Simulation summary

[r2SCAN meta-GGA] Fe₇Co₄Si₅ (space group #38): volume per atom = 10.6 Å3/atom
[DFT (PBE)] FeCr₂S₄ (space group #12): volume per atom = 14.9 Å3/atom [expt.: FeCr2S4 (Fd-3m): volume = 17.85 Å³/atom (diffraction)]
[DFT (PBE)] ZrFe₂Ir₅ (space group #139): volume per atom = 14.5 Å3/atom
[r2SCAN meta-GGA] CoPd₃Be₄ (space group #123): volume per atom = 10.4 Å3/atom